DFT results

TiFeNiZn (F-43m), on the lattice of TiFeNiAl / PBEsol+SOC (remark: doubtful) / net moment: 0.00 μB/atom
hcp Nb (P6$_3$/mmc, #194) / LDA (VWN) / computed band gap: 0.00 eV; vs expt.: Nb (phase not stated): band gap 0 eV (a metal, no gap)
BaCuPO$_4$ (I-4, #82) / GGA-PBEsol / mean electron mass: 0.51 m_e
C$_{18}$H$_{16}$O$_4$S$_2$ (P2$_1$/c, #14) / DFT-LDA / computed smallest direct gap: 2.573 eV
Ni$_4$SnSiO$_8$ (F-43m, #216), up-up-down-down magnetic structure / HSE06 hybrid DFT / computed smallest direct gap: 3.353 eV / largest spin moment on one atom: 1.711 μB / energy relative to the parallel start: 7.875 meV per Ni atom
TaW$_2$Mo$_8$ (C2/m, #12) / SevenNet-l3i5 (machine-learned potential) / bulk modulus: 272 GPa
Ta$_2$TiMoSi$_4$ (Pmm2, #25), uniaxial [010] strain of -1% / DFT-LDA / volume: 14.8 Å³/atom
PbSi$_5$C$_3$Ge$_3$ (P3m1, #156) / r2SCAN meta-GGA / lattice constant a: 3.276 Å / lattice constant c: 20.70 Å / density: 5.192 g/cm³ / mean distance to the nearest neighbour: 2.113 Å
NiAs-type TiSb (P6$_3$/mmc, #194) / DFT-LDA (remark: without LO-TO splitting) / top optical phonon: 251 cm-1
PbBeZn2Se4 (P3m1) / revPBE0 / computed smallest direct gap: 2.635 eV
Ti2TaAl3 (Cmmm), -3.6% uniaxial strain along [100], other dimensions held / GGA-PBEsol / density of states within about 0.2 eV of the Fermi level: 0.675 states/eV per atom / energy relative to the unstrained cell: 12.94 meV/atom / uniaxial stress, positive in tension: -6.798 GPa
In$_5$N$_2$As$_2$Sb (Cm, #8) / r2SCAN meta-GGA / lattice constant a: 13.39 Å / lattice constant b: 4.045 Å / lattice constant c: 10.01 Å / density: 6.199 g/cm³ / mean distance to the nearest neighbour: 2.381 Å / β of the conventional cell: 120.3 °
SrFeBi$_2$O$_6$ (R3, #146) / GGA-PBEsol / largest spin moment on one atom: 3.709 μB
Cd$_3$Ga$_3$Si$_2$SbO$_{14}$ (P321, #150) / GGA-PBEsol / median energy of the optical transitions: 9.139 eV
rock-salt GaTe (Fm-3m, #225) / r2SCAN meta-GGA / volume: 25.2 Å³/atom; vs expt.: GaTe (C2/m): volume 29.94 Å³/atom (diffraction)
YSiNO2 (Imma) / TM / hole mass (harmonic mean over directions): 0.610 m_e
MnNi2As (P4/mmm) / SOGGA11 / computed band gap: 0.00 eV
Sr$_2$BaNbO$_6$ (C2/m, #12) / GGA-PBEsol / density of states within about 0.2 eV of the Fermi level: 0.966 states/eV per atom
Ga2AlB2As5 (Cm), +1% biaxial strain in the (010) plane / HSE06 hybrid DFT / computed band gap: 1.12 eV
Ti2IrAl5 (C2/m) / HSE06 hybrid DFT / bulk modulus: 141 GPa
WPt$_4$ (I4/m, #87) / SevenNet-l3i5 (machine-learned potential) / lowest optical phonon at the zone centre (negative if imaginary): 87.51 cm⁻¹
Ti$_4$PdPtNi$_2$Si$_4$ (Pm, #6) / r2SCAN meta-GGA / hole mass (harmonic mean over directions): 1.127 m_e
CaPb$_2$ (R-3m, #166) / r2SCAN meta-GGA / density of states within about 0.2 eV of the Fermi level: 0.168 states/eV per atom / mean Fermi velocity: 4.663 10⁵ m/s / shear modulus (Hill average): 21.20 GPa / Young's modulus (Hill average): 52.50 GPa / elastic constant C11: 57.54 GPa / elastic constant C12: 19.18 GPa
C$_{18}$H$_{10}$F$_2$N$_2$O$_4$ (P-1, #2) / HSE06+D3(BJ) / computed band gap: 0.00 eV
In$_8$P$_3$Sb$_5$ (Cm, #8), ordered, space group Cm, 54% unlike pairs / HSE06 hybrid DFT / computed smallest direct gap: 0.325 eV
SrIr$_2$Si$_2$ (I4/mmm, #139), uniaxial [100] strain of -1.5% / vdW-DF-C09 / volume: 17.4 Å³/atom
CrMn$_3$ (Pm-3m, #221) / GGA-PBEsol / bulk modulus: 299 GPa
Ru$_2$Co$_2$Ni (I4mm, #107) / GGA-PBEsol / lowest optical phonon at the zone centre (negative if imaginary): 118.7 cm⁻¹
RuFeP$_2$ (P2$_1$/m, #11), ε$_{biax}$ = +1% in the (001) plane / r2SCAN meta-GGA / computed band gap: 0.00 eV
LaIn$_2$BiSe$_4$ (P2/m, #10) / AM05 (remark: doubtful: the gap is so narrow that the bands may be crossed or inverted) / computed band gap: 0.03 eV
Nb3MoRu2 (P4/mmm) / r2SCAN meta-GGA / density: 9.915 g/cm³ / mean distance to the nearest neighbour: 2.731 Å / lattice constant a: 3.188 Å / lattice constant c: 9.505 Å / mean distance from the Nb site to its 8 nearest neighbours: 2.756 Å
Ba$_2$NdRuO$_6$ (Fm-3m, #225) / SevenNet-l3i5 (machine-learned potential) / volume: 15.9 Å³/atom